Simulation summary

Task: estimate the r2SCAN result for orthorhombic CsRbMg$_{4}$Hg$_{4}$As$_{6}$ (space group #69).
Answer: volume 27.0 Å³ per atom

Q: What does r2SCAN give for orthorhombic Lu$_{2}$PdCu (space group #26)?
A: The volume is 20.3 Å³ per atom.

Task: estimate the r2SCAN result for LaAuZn2 (space group Cmcm).
Answer: volume 20.5 Å³ per atom

Q: What does r2SCAN give for monoclinic Ti$_{2}$Ni$_{3}$ (space group #12)?
A: The volume is 12.5 Å³ per atom.

Q: What does PET-OMAD-S (machine-learned potential) give for YCu4 (space group I4/mmm)?
A: The volume is 14.9 Å³ per atom.

Q: What does r2SCAN give for BaSnO3 (space group R-3c)?
A: The volume is 14.1 Å³ per atom.
In experiments on BaSnO3 (Pm-3m), the volume is 13.87 Å³/atom (diffraction).

Task: estimate the MACE-MPA-0 (machine-learned potential) result for trigonal Y$_{2}$CN$_{2}$O$_{2}$ (space group #164).
Answer: volume 14.3 Å³ per atom

Q: What does PBEsol give for hexagonal Ca$_{3}$TeC$_{3}$ (space group #187)?
A: The volume is 19.9 Å³ per atom.